First-principles data

Hg3S4Tl2 in C2/c
functional: r2SCAN+rVV10
mass density: 8.26 g/cm3
E_hull (compound itself excluded from the hull): -10 meV/atom
cohesive energy: 2.45 eV per atom

ilmenite-type zinc metastannate in R-3
functional: HISS
calculated HISS band gap: 4.42 eV
calculated excess of the smallest direct bandgap over the fundamental bandgap at the HISS level: 0.06 eV
lab value: optical gap 3.7 eV (at an unstated temperature, by optical absorption)

half-Heusler PtSnTi
functional: r²SCAN
V/N: 19.8 A^3/atom
lab value: volume 19.48 Å³/atom (diffraction)

La2TiNbO3N3 in R3
functional: r²SCAN
remark: without LO-TO splitting
highest optical phonon frequency at Γ: 908 cm-1